## Au2HgSn (P-6m2), at 0.5 GPa
MACE-MPA-0 (machine-learned potential) results
volume per atom: 24 Å3/atom

## PtNiCu2 (C2/m)
EAM (force field) results
volume per atom: 12 Å3/atom

## SiSe2 (Ibam), on the lattice of SiS2
PBE+D3(BJ) results
remark: without LO-TO splitting
highest-frequency Γ mode without LO–TO splitting: 513 1/cm
measured: unstrained SiSe2 (bulk chain structure of edge-sharing tetrahedra, Ibam): highest zone-centre phonon = 515 cm⁻¹ (Raman)

## Zn3SeTe2 (I-4m2), I-4m2 order
DFT-PBEsol results
unit-cell edge length a: 4.190 angstrom
unit-cell parameter c: 17.68 angstrom
ρ: 5.674 g/cm³
average distance from each atom to its closest neighbor: 2.543 angstrom

## InGaAsSb (Pmm2), +1.6% biaxial strain in the (100) plane, other dimensions held
DFT-PBE results
theoretical band gap Eg: 0.0 eV

## Hf2TiMoO8 (P2)
DFT-PBEsol results
average distance from the Mo site to its 6 nearest neighbors: 2.006 angstrom

## Li2FeO2 (P-3m1)
CHGNet 0.3.0 (machine-learned potential) results
volume per atom: 9 Å3/atom

## NaY2CuS4 (Cmcm), +1.5% uniaxial strain along [001]
MACE-MPA-0+D3(BJ) (machine-learned potential) results
volume per atom: 21 Å3/atom

## GaAl2Sb3 (I-4m2), +1% uniaxial strain along [001]
DFT-PBE results
volume per atom: 31 Å3/atom

## CdPbSeTe (P3m1)
DFT-HSE06 results
theoretical band gap Eg: 1.3 eV

## cubic strontium titanium trioxide, -3.6% biaxial strain in the (110) plane, other dimensions held
GW (G₀W₀@PBE) results
theoretical band gap Eg: 3.3 eV
measured: unstrained SrTiO3 (perovskite, Pm-3m): band gap = 3.3 eV

## TlSe-type KInS2 (I4/mcm), on the lattice of TlInS2
DFT-r2SCAN results
hole eff. mass (directional harmonic avg.): 1.042 m_0

## double perovskite Ba2MnMoO6 (Fm-3m)
WC results
density of states within about 0.2 eV of the Fermi energy: 0.225 states/eV per atom
spin polarisation near the Fermi level: 20.57 %
maximum spin magnetic moment on a single atom: 3.946 Bohr magnetons
measured: ordered moment = 4.04 μB (cubic rock-salt-ordered double perovskite, powder, for Mn, neutron diffraction)

## TiSi (titanium monosilicide) (Cmmm), +0.8% uniaxial strain along [001]
TPSS results
density of states within about 0.2 eV of the Fermi energy: 0.550 states/eV per atom

## KYPdO3 (Imm2)
revPBE results
hole eff. mass (directional harmonic avg.): 2.061 m_0

## LaMnAsO (P4/nmm), at 4 GPa
DFT-r2SCAN results
theoretical band gap Eg: 0.8 eV
measured: LaMnAsO (ZrCuSiAs type, P4/nmm) at ambient pressure: band gap = 1.1 eV (approximate value)